First-principles data

PtTe (R-3m), (11-20) surface, 7.9 Å film / PBEsol / work function 4.9 eV
BiNaSeTe(11-20) surface (R3m), 6.5 Å slab / LAK (remark: doubtful: it includes the strain energy of another functional's geometry) / surface energy 0.5 J/m²
Cl5K4Na(010) surface (Immm), 12.3 Å slab / PET-OMAD-S (machine-learned potential) / surface energy 0.1 J/m²
IrPtSi2(100) surface (Pmn21), 7.1 Å slab / PBE (remark: doubtful: it includes the strain energy of another functional's geometry) / surface energy 1.9 J/m²
HfSe2 (P21/c), (001) surface, 9.9 Å film / PBE / electron affinity 4.3 eV
MoSeTe (P-6m2), As_{Se}, 1 in every 8 substituted / PBE+D3(BJ) / substitution energy 1.1 eV
CdTe2Zn(11-20) surface (P3m1), 4.5 Å slab / PBE+D3(BJ) / theoretical band gap 2.4 eV
Ga2In3N5 (Cm), Zr_{In} (site 1 of 3), 1 in every 9 substituted / PBEsol / substitution energy -2.8 eV
Bi2Sb2Se3Te3(010) surface (Cm), 4.2 Å slab / PBE / surface energy 0.2 J/m²
AsIMg2(11-20) surface (R3m), 8.9 Å slab / HSE06@PBE / ionization energy 5.6 eV
MoReS4 (Cm), sheet, 1L nanosheet / vdW-DF-cx / cleavage energy 0.5 J/m²
CdZnS2 (P3m1), (11-20) surface, 3.9 Å film / PBE0@PBE / theoretical smallest direct gap 4.482 eV
ClY (R-3m) / rev-vdW-DF2 / density of states within about 0.2 eV of the Fermi level 1.650 states/eV per atom / mean Fermi velocity 0.859 10⁵ m/s
AuGaGeSe4 (I-4) / PBE / volume 26 Å³ per atom
GeMg2N4Si (Pc) / MACE-MPA-0 (machine-learned potential) / bulk modulus 156 GPa
BaSe3 (P-421m), neutral Se interstitial, 32-atom cell / HSE06@PBE / theoretical widest gap near the Fermi level 1.363 eV / theoretical gap between filled and empty levels 1.363 eV; vs measured: undoped BaSe3 (P-421m): band gap 1.6 eV (powder, optical absorption edge)
CHf, (001) film, around 12 Å in thickness / PBE / work function 4.4 eV
S2Se4Sn3 (P-3m1), Cl_{Se} (site 1 of 2), 1 in every 16 substituted / PET-OMAD-S+D3(BJ) (machine-learned potential) (remark: doubtful: it relaxed to a cell whose proportions differ from the given one's by over 8%) / substitution energy -1.1 eV
CCr2NNb2(010) surface (P21/m), 7.6 Å slab / r2SCAN+rVV10 (remark: doubtful) / work function 4.0 eV
SSiZr(100) surface (P4/nmm), 5.3 Å slab / PET-OMAD-S (machine-learned potential) / surface energy 1.9 J/m²
Br4Cd3F2(100) surface (I4/mmm), 16.2 Å slab / PBE / ionization energy 7.2 eV
BaNi2P2(100) surface (I4/mmm), 5.9 Å slab / PBE / surface energy 0.9 J/m²
SrCo2As2 (I4/mmm), (101) surface, 3.7 Å film / PBE / density of states within about 0.2 eV of the Fermi level 1.495 states/eV per atom
Hf2TiSe6 (C2/m), sheet, 1 layer / rev-vdW-DF2 / formation energy -1.2 eV per atom
VSnS4 (P2/m), sheet, 1 layer / vdW-DF-cx / formation energy -0.7 eV per atom
epsilon-H2Zr, N_{H}, 1 in every 32 substituted / r2SCAN / lattice constant a 3.479 Å / lattice constant c 4.621 Å / mean distance from the doped site to its 6 nearest neighbours 2.172 Å / change in volume per atom 1.794 %
Si4CGe3 (R3m), neutral Ge vacancy (site 2 of 3), 32-atom cell, from the pure elements / LDA (remark: doubtful: it includes the strain energy of another functional's geometry) / formation energy 2.9 eV
C3Mo2Nb3Ti (P3m1) / r2SCAN / density of states within about 0.4 eV of the Fermi level 0.490 states/eV per atom
WMoSe2S2 (P-6m2), Ta substituting for W, 1 in 4 / rev-vdW-DF2 / substitution energy -0.9 eV
As6Cd8CsRb (P2/m) / PBEsol / mean distance from Rb to its 12 nearest neighbours 3.786 Å / mean distance from Cs to its 12 nearest neighbours 3.789 Å
Nb4CN3 (Cm), neutral Nb vacancy (next to 1 C and 5 N), 24-atom cell / LDA / density of states within about 0.4 eV of the Fermi level 0.370 states/eV per atom
Co6NbTa (P-6m2), V_{Co}^0 (site 2 of 2), calculated in a cell of 24 atoms / optB88-vdW+U / density of states within about 0.4 eV of the Fermi level 0.857 states/eV per atom